F6MnNaV (P42nm, tetragonal), (001)-plane biaxial strain: -0.5%
functional: DFT-r2SCAN
remark: doubtful: the run may have ended in a false, metastable or unconverged electronic or spin state
DOS within ~0.4 eV of E_F: 0.359 states/eV per atom
degree of spin polarisation around E_F: 100 %

B2 RhY
functional: PET-OMAD-S (machine-learned potential)
isotropic shear modulus μ (Hill approximation): 31.45 GPa
modulus of elasticity (Hill average): 86.17 GPa
C11: 142.4 GPa
C12: 94.35 GPa
C44: 37.64 GPa
VRH Poisson's ratio: 0.370

BaO6PbSn2 (Amm2, orthorhombic), (001)-plane biaxial strain: -0.8%
functional: PW91
calculated smallest direct gap: 1.404 eV

ordered Sr0.5Ca0.5PbO3 (P4/mmm, tetragonal)
functional: MACE-MPA-0 (machine-learned potential)
ΔH_f: -1.7 eV/atom

ordered Hf0.5Ti0.5S0.5Se1.5 (P3m1, trigonal), 3 GPa
functional: DFT (LDA)
remark: doubtful
DOS within ~0.2 eV of E_F: 0.229 states/eV per atom

B2 GaNi (Pm-3m, cubic), (110)-plane biaxial strain: -3%
functional: SevenNet-0 (machine-learned potential)
V/N: 12 Å³/atom
experiment: unstrained GaNi (Pm-3m): volume 12.02 Å³/atom (diffraction)

Li2TaNbO6 (R-3), +1% uniaxial strain along [1-100]
functional: HSE06@PBE
calculated smallest direct gap: 4.899 eV

B2V (P63/mmc, hexagonal)
functional: DFT-PBEsol
ΔH_f: -0.7 eV/atom
experiment: B2V (hexagonal, P6/mmm): formation enthalpy -203.9 kJ/mol

S2YbZn (R-3m, rhombohedral), 8 GPa
functional: DFT-PBE
electron effective mass: 0.32 mₑ

HfTi2V2N5 (R-3m)
functional: PET-OMat-S (machine-learned potential)
B_0: 247 GPa

I6NaSn2Tl (P4/mmm, tetragonal)
functional: PET-MAD-S 1.6 (machine-learned potential)
remark: without LO-TO splitting
highest optical phonon frequency at Γ: 126 1/cm

Co3Ni (P-6m2)
functional: PET-OMat-S (machine-learned potential)
total-energy difference E − E_P2/m: 2.21 meV atom⁻¹